Simulation summary

formula, space group, case, functional, remark, result, measured
strontium metatantalate, P3̄1m, -, HSE06, -, calculated E_gap 5.98 eV, "SrTa2O6 (orthorhombic, Pnma): band gap = 4.4 eV"
half-Heusler MnCoTe, -, under uniaxial strain of +3% in the [111] direction, PET-OMat-S (machine-learned potential), without LO-TO splitting, ω_max(Γ) 229 cm⁻¹, -
KFeF₆, R3̄m, -, r2SCAN+SOC, -, magnetic moment 0.37 μ_B/atom, -
Na2ZnSiS2Se2, Fmm2, +1.2% biaxial strain in the (010) plane, PET-OMAD-S (machine-learned potential), -, strain energy 1.973 meV/atom; avg. in-plane stress (+ = tension) 1.075 GPa, -
In₄P₂NSb, P3m1, -, HSE06, -, lowest Γ-point phonon frequency excluding acoustic modes (imaginary reported as negative) 32.23 cm⁻¹, -
Rb2HgBr3Cl, Cm, -, r2SCAN, -, average volume per atom 35.6 A^3/atom, -
HfSeH2, R-3m, -3% biaxial strain in the (0001) plane, MACE-MPA-0+D3(BJ) (machine-learned potential), -, lowest Γ-point phonon frequency excluding acoustic modes (imaginary reported as negative) 49.36 cm⁻¹, -
BaSrMgMoO₆, F4̄3m, -, r2SCAN, without LO-TO splitting, ω_max(Γ) 808 cm⁻¹, -
ZrSSe, P2₁/m, -, rVV10, -, lowest Γ-point phonon frequency excluding acoustic modes (imaginary reported as negative) 63.40 cm⁻¹, -
Cs₂TaOBrCl₄, I4mm, -, LDA, doubtful: it includes the strain energy of another functional's geometry, heat of formation -2.05 eV/atom, -
Cu₃AsSe₃S, R3m, -, HSE12, -, density of states within about 0.4 eV of the Fermi energy 0.155 states/eV per atom; ΔE_mix vs. P4̄3m Cu₃AsS₄ and P4̄3m Cu₃AsSe₄ 4.919 meV/atom, -
Ga₄AlAs₄N, P1, -, HSE06, doubtful: it includes the strain energy of another functional's geometry, ΔE_mix vs. I4̄ Ga₄AlN₅ and I4̄ Ga₄AlAs₅ 97.32 meV/atom, -
Nb2Ru3Al, Cmmm, -, PBEsol, -, density of states within about 0.2 eV of the Fermi energy 0.605 states/eV per atom; VRH shear modulus G 96.68 GPa; aggregate Young's modulus Y (VRH) 256.7 GPa; direction-averaged Drude plasma frequency 3.853 eV; orientation-averaged ρλ product 13.98 10⁻¹⁶ Ω m²; Voigt-Reuss-Hill Poisson ratio ν_VRH 0.327, -
alpha-TiPt, -, -, EAM (force field), -, average volume per atom 16.2 A^3/atom, TiPt (Pm-3m): volume = 16.26 Å³/atom (diffraction)
Sr₂HfSe₄, I4/mmm, -, OFR2, -, hole effective mass (harmonic mean over directions) 0.666 m₀, -
Zr₂Ni₂Sn, Cmmm, -0.75% (010) biaxial strain, r2SCAN, -, lowest Γ-point phonon frequency excluding acoustic modes (imaginary reported as negative) 95.53 cm⁻¹, -